Calculated properties

Compound & Space group & System & Method & Result \\
\hline
SrAcMgAsO6 & P4/nmm & neutral O vacancy & DFT (r2SCAN) & vacancy-induced change in total magnetic moment 0.00 Bohr magnetons \\
ZnNi$_9$O$_{10}$ & P$\bar{1}$ & - & r2SCAN+U & crystallographic density D$_x$ 6.80 g/cm^3; energy relative to competing phases 13 meV per atom \\
K$_4$Bi$_3$SbO$_{12}$ & R3 & (0001) face & DFT (r2SCAN) & γ$_{surf}$ 0.25 J/m2 \\
MnTi$_7$O$_{16}$ & P2$_1$/m & - & DFT (r2SCAN) & cell volume per atom 11.2 Å³ per atom \\
MoO$_3$-II & - & - & DFT (PBEsol) & shear modulus μ 24 GPa; tensile modulus 57 GPa \\
Co$_3$Ni$_2$BeGe$_3$ & P6$_3$/mcm & - & DFT (r2SCAN) & calculated VBM–CBM gap 0.00 eV \\
BaSe3S4 & P3 & - & r2SCAN+rVV10 & cell volume per atom 27.8 Å³ per atom \\
Na$_2$Li$_2$Sr$_2$CaSi$_2$N$_6$ & Cm & - & an estimate of Ce³⁺'s light (PBEsol ΔSCF and a learned potential's force constants, scaled to measurement) & estimated Ce³⁺ 5d→4f emission energy 2.30 eV \\